DFT results

r2SCAN run on PrCoSi [P4/nmm] (remark: 4f moments left out) finished: maximum on-site magnetic moment = 0.86 μB, saturation magnetization = 0.00 T, abs(P(E_F)) = 0.0 %, energy by which FM order is favored over the best competing order = -9 meV per magnetic atom
r2SCAN run on ReMn3Os2 [P4/mmm] finished: maximum on-site magnetic moment = 3.18 μB, saturation magnetization = 1.17 T, abs(P(E_F)) = 80 %, energy by which FM order is favored over the best competing order = 48.1 meV per magnetic atom
r2SCAN run on CoNiSb [Cmcm] finished: maximum on-site magnetic moment = 1.56 μB, saturation magnetization = 0.00 T, abs(P(E_F)) = 0.0 %, energy by which FM order is favored over the best competing order = -17 meV per magnetic atom
r2SCAN run on neptunium(VI) oxide [C2/m] finished: maximum on-site magnetic moment = 0.92 μB, saturation magnetization = 0.00 T, energy by which FM order is favored over the best competing order = -13 meV per magnetic atom
r²SCAN+rVV10 run on Gd2TeS2 [Immm] finished: maximum on-site magnetic moment = 6.97 μB, saturation magnetization = 0.00 T, energy by which FM order is favored over the best competing order = -6 meV per magnetic atom
PBE run on L10 FeNi [P4/mmm] finished: maximum on-site magnetic moment = 2.67 μB, saturation magnetization = 1.68 T, abs(P(E_F)) = 46 %, energy by which FM order is favored over the best competing order = 76 meV per magnetic atom; vs experiment: FeNi (alloy, Fm-3m): ordered moment = 2.6 μB (for Fe, neutron diffuse scattering); FeNi (Fm-3m): saturation magnetisation = 1.596 T (298 K)
r2SCAN run on CsCl-type lanthanum monosulphide finished: maximum on-site magnetic moment = 0.29 μB, saturation magnetization = 0.15 T, abs(P(E_F)) = 1 %, energy by which FM order is favored over the best competing order = 21 meV per magnetic atom
r2SCAN run on EuPtSi [P2_13] (remark: the magnetic order is undecided) finished: maximum on-site magnetic moment = 6.80 μB, saturation magnetization = 1.22 T, abs(P(E_F)) = 68 %, energy by which FM order is favored over the best competing order = 2 meV per magnetic atom